Calculated properties

When a (001)-oriented surface of MoMg3N3 in Cmcm (11.1 Å film) is calculated with v2-sregTM, the near-Fermi-level density of states (DOS, window half-width ≈ 0.2 eV) is 0.209 states/eV per atom.
When Mo3TiSe2Te6 in P3m1 is calculated with LDA, the near-Fermi-level density of states (DOS, window half-width ≈ 0.4 eV) is 0.330 states/eV per atom.
When a (110) film of CrIr4 (about 8 Å thick ({210} on the underlying cubic axes), with Co for the outermost Ir) is calculated with PBEsol, the magnetic moment is 0.40 μ_B/atom.
When MoW2ZrS8 in Pmm2 is calculated with rev-vdW-DF2, the near-Fermi-level density of states (DOS, window half-width ≈ 0.4 eV) is 0.295 states/eV per atom.
We ran r2SCAN on the point defect S_P (next to 3 Fe and 6 Ti) in FeTiP in P-62m (1 in 9) and found that its ΔE_sub is 0.47 eV.
When the neutral point defect In_i in GaIn3PSb3 in P1 (32-atom cell, from the pure elements) is calculated with PBEsol (remark: doubtful), the ΔEf is 1.56 eV.
We ran MACE-MPA-0 (machine-learned potential) on the point defect Cd_Al in AlCu2Ta in P4mm (1 in 8) and found that its ΔE_sub is 1.36 eV.
We ran LDA on the (100) surface of V4NiGa in Cmmm (7.8 Å film) and found that its near-Fermi-level density of states (DOS, window half-width ≈ 0.2 eV) is 1.084 states/eV per atom.
As measured, undoped BiSBr (Pnma) has a band gap of 1.95 eV (experimental value quoted from Springer Materials). We ran HSE06+D3(BJ) on the neutral point defect V_Bi in bismuth thiobromide (BiSBr) in P21/m (24-atom cell) (remark: doubtful) and found that its calculated largest eigenvalue gap in the neighborhood of the Fermi level is 0.887 eV.
When Al4Te3S in Pm-3m is calculated with MS2 (remark: doubtful: it includes the strain energy of another functional's geometry), the enthalpy of formation is -0.25 eV atom⁻¹.
When SnKH in P21/m is calculated with sX-LDA, the calculated E_gap is 0.52 eV.
We ran r2SCAN on BiTi2Zr2Sb in I4mm and found that its cell length a is 4.014 Å, its length of lattice vector c is 15.79 Å, its D_calc is 7.948 g/cm^3, its average nearest-neighbour interatomic distance is 2.886 Å and its minimum distance between any two atoms is 2.838 Å.